Computed values

1. hexagonal GeO₂, (0001)-oriented surface, film 11.2 angstroms in thickness: HSE06@PBE electron affinity 4.6 eV
2. vacancy-ordered double perovskite Cs₂PtBr₆, (110)-oriented surface, film 11.3 angstroms in thickness: r2SCAN+D3(BJ)-ATM electron affinity 5.1 eV
3. BeZnS₂ (R3m, no. 160), (112̄0)-oriented surface, film 5.4 angstroms in thickness: PBEsol electron affinity 4.0 eV
4. Al₃PAs₂ (I4̄m2, no. 119), (100)-oriented surface, film 5.9 angstroms in thickness: r2SCAN electron affinity 5.1 eV
5. InGaSe₂ (P3̄m1, no. 164), 2D sheet, 1-layer-thick film: LDA (remark: doubtful) electron affinity 4.8 eV
6. ScInN₂ (C2/m, no. 12), (010)-oriented surface, film 6.5 angstroms in thickness: PBE electron affinity 4.0 eV
7. Bi₄SSeTe₄ (C2/m, no. 12), 2D sheet, 1-layer-thick film: PBE+D3(BJ) electron affinity 4.4 eV
8. CrGaS₂Br₂ (Pmm2, no. 25), 2D sheet, 2L: PBEsol electron affinity 5.5 eV
9. GeMg₂Se₃ (P3̄m1, no. 164), (112̄0)-oriented surface, film 3.9 angstroms in thickness: PBEsol electron affinity 3.3 eV
10. KScBr₄ (Cmmm, no. 65), (010)-oriented surface, film 10.6 angstroms in thickness: HSE06 electron affinity 3.7 eV
11. wurtzite BP, (112̄0)-oriented surface, film 4.8 angstroms in thickness: PBEsol electron affinity 5.6 eV
12. InGaSSe (R3m, no. 160), 2D sheet, 2L: PBE+D3(BJ) electron affinity 4.7 eV
13. BaCuP (P63/mmc), (11-20) surface, 4.2 Å film: PW91 electron affinity 1.4 eV
14. WMoO₆ (Pm, no. 6), 2D sheet, 2L: r2SCAN (remark: doubtful) electron affinity 8.1 eV
15. Sb₂Se₃ (Pnma, no. 62), 2D sheet, 3L: HSE03 electron affinity 4.2 eV; vs measured: Sb2Se3 (Pnma): electron affinity = 4.15 eV
16. HgTe, (110) film, about 12 Å thick: PBE electron affinity 4.3 eV
17. Ti₂S₃Se (Cm, no. 8), 2D sheet, 3L: LDA (remark: doubtful) electron affinity 6.0 eV
18. MoSTe (Cm, no. 8), 2D sheet, 1-layer-thick film: r2SCAN electron affinity 4.0 eV
19. GaN, (101̄0)-oriented surface, film 8.4 angstroms in thickness: HSE06@PBE electron affinity 3.9 eV; vs measured: electron affinity = 4.06 eV ((10-10) face, scanning tunnelling spectroscopy in vacuum)
20. Bi₄Sb₂Te₉ (C2/m, no. 12), 2D sheet, 1-layer-thick film: PBE+D3(BJ) electron affinity 4.3 eV
21. Bi₂Sb₂SeTe₅ (C2/m, no. 12), 2D sheet, 2L: HSE06@PBE electron affinity 4.3 eV
22. NbS₂I₂, Te atom occupying an I lattice site in a sheet, Te doping level: 8.33%: r2SCAN electron affinity 5.0 eV
23. MgZnO₂ (P3m1, no. 156), (112̄0)-oriented surface, film 6.5 angstroms in thickness: revPBE electron affinity 3.4 eV
24. InAl2P3 (I-4m2), (100) surface, 5.9 Å film: optB88-vdW electron affinity 5.2 eV